Simulation summary

crystal	space group	case	method	remark	result	experiment
ordered In0.5Ga0.5N	P3m1, #156	-	PW91	-	calculated minimum direct energy gap 0.360 eV	In0.5Ga0.5N (alloy, wurtzite, P63mc): band gap = 1.75 eV (film, 295 K, optical absorption)
RuCo	R-3m, #166	-	optB88-vdW	not the ground state	V/N 12.4 A^3/atom	-
KLaHf2O6	I-42m, #121	-	r²SCANh	-	calculated E_gap 5.44 eV	-
MoReS4	-	isolated sheet, in the MoReSe4 lattice	PBE	-	E_vac − EF 4.41 eV	-